Computed values

When Fe₂K₆O₅ (space group Cm, #8) (-0.8% uniaxial strain along [001]) is calculated with r2SCAN, the computed smallest direct gap is 2.011 eV.
When UGa (space group P-6m2) is calculated with LDA, the near-Fermi-level density of states (DOS, window half-width ≈ 0.4 eV) is 1.863 states/eV per atom and the total energy with respect to the Cmmm structure is -203.1 meV atom⁻¹.
When Mn5CoSn6 (space group Immm) is calculated with r2SCAN, the near-Fermi-level density of states (DOS, window half-width ≈ 0.4 eV) is 0.528 states/eV per atom, the degree of spin polarisation around E_F is -7.12 % and the largest atomic spin magnetic moment is 2.756 μ_B.
When Al₂Ga₂NP₃ (space group P3m1, #156) (+3% uniaxial strain along [0001], other dimensions held) is calculated with B3PW91, the computed smallest direct gap is 1.123 eV.
When PdSi₂ (space group I4/mmm, #139) is calculated with HSE06 (remark: doubtful: it includes the strain energy of another functional's geometry), the total energy with respect to the C2/m structure is 237.8 meV atom⁻¹.
When TlAsH₄ (space group C2, #5) is calculated with PET-OMat-S (machine-learned potential) (remark: without LO-TO splitting), the highest Γ-point phonon frequency is 2035 1/cm.
We ran MS1 on Sn₃NbS₅Se₃ (space group Cm, #8) and found that its near-Fermi-level density of states (DOS, window half-width ≈ 0.4 eV) is 0.306 states/eV per atom.
When AuSr₂LiO₄ (space group P4/mmm, #123) (+1% biaxial strain in the (001) plane) is calculated with mBJ, the electron band mass is 1.43 m_e.
When Li₂SiO₃ (space group Cmc2₁, #36) (+2.4% uniaxial strain along [010]) is calculated with rigid-ion Morse (force field), the mean atomic volume is 10.1 A^3/atom. In experiments on unstrained Li2SiO3 (Cmc21), the volume is 9.84 Å³/atom (diffraction).
We ran r2SCAN on AlCu₄ (space group P2₁3, #198) and found that its a is 6.250 angstrom, its ρ is 7.648 g/cm³, its average nearest-neighbor distance is 2.448 angstrom, its shortest Al nearest-neighbour distance is 2.358 angstrom and its longest Al bond length in the first coordination shell is 2.648 angstrom.
We ran optPBE-vdW on UTlF₆ (space group R3̄, #148) and found that its elastic constant C44 is 4.44 GPa, its largest atomic spin magnetic moment is 1.070 μ_B, its ν_VRH is 0.295, its polycrystalline longitudinal elastic wave velocity v_l is 2.189 km/s, its speed of sound (shear waves, polycrystal) is 1.180 km/s and its Debye temperature (elastic) is 150.0 K.
We ran HSE06+D3(BJ) on Zr3SeTe5 (space group P3m1) (remark: doubtful: it includes the strain energy of another functional's geometry) and found that its heat of formation is -1.12 eV per atom.